DFT results

PBEsol gives MgMn6Sn6 (P6/mmm, no. 191) an electronic density of states near the Fermi level (within about 0.4 eV) of 0.607 states/eV per atom, a spin polarisation near the Fermi level of -28.88 % and a largest local spin magnetic moment μ_spin of 2.330 μ_B. In the lab, it shows an ordered moment of 2.29 μB (single crystal, for Mn, 5 K, single-crystal neutron diffraction).

r2SCAN+D3(BJ)-ATM gives a neutral Rh vacancy in Mg2RhSi (P63/mmc) (32-atom cell) an electronic density of states near the Fermi level (within about 0.4 eV) of 0.210 states/eV per atom.

r2SCAN gives RuNiCu2Al4 (Amm2) an electronic density of states near the Fermi level (within about 0.4 eV) of 0.297 states/eV per atom.

PBEsol gives a neutral missing In atom (VIn) in MgTiPdIn (P4mm, no. 99) (supercell of 32 atoms) an electronic density of states near the Fermi level (within about 0.4 eV) of 0.849 states/eV per atom.

PBEsol gives a neutral Zn self-interstitial (Zn_{i}) in Sr4Zn (I4/mmm, no. 139) (supercell of 25 atoms) an electronic density of states near the Fermi level (within about 0.4 eV) of 1.074 states/eV per atom.

r2SCAN+rVV10 predicts that TaMoCo4Pt2 (Amm2, no. 38) has an electronic density of states near the Fermi level (within about 0.4 eV) of 0.552 states/eV per atom, a spin polarisation near the Fermi level of 8.67 % and a largest local spin magnetic moment μ_spin of 1.231 μ_B.

optB86b-vdW gives Au incorporated on the Pd sublattice (AuPd) in B19 TiPd (substitution level 1/16) an electronic density of states near the Fermi level (within about 0.4 eV) of 1.208 states/eV per atom.

r2SCAN+SOC gives Ge incorporated on the Ga sublattice (GeGa) in Ti4GaC2S (P-6m2, no. 187) (substitution level 1/4) an electronic density of states near the Fermi level (within about 0.4 eV) of 0.314 states/eV per atom.